lithium oxide in Fm$\bar{3}$m, #225; MACE-MPA-0 (machine-learned potential); V/N: 8 Å^3/atom [measured: volume 8.22 Å³/atom (diffraction)]
SnGe5Si2 in Cmm2, +4.5% biaxial strain in the (001) plane; HSE06; V/N: 25 Å^3/atom
SiW in P4/nmm, #129; PBEsol; V/N: 14 Å^3/atom
Ga$_3$P$_2$As in P3m1, #156, (0001) in-plane biaxial strain of -2.25%; MS2; V/N: 21 Å^3/atom
silver plumbite in C2/c, #15; PBEsol; V/N: 17 Å^3/atom [measured: volume 17.30 Å³/atom (diffraction)]
HfCuZn$_6$ in P4/mmm, #123; SevenNet-0 (machine-learned potential) (remark: doubtful: it relaxed to a cell whose proportions differ from the given one's by over 8%); V/N: 15 Å^3/atom
LaAl2Si2 in P-3m1; r2SCAN; V/N: 22 Å^3/atom
PtAu$_2$Cu$_4$ in I4/mmm, #139; PBEsol; V/N: 15 Å^3/atom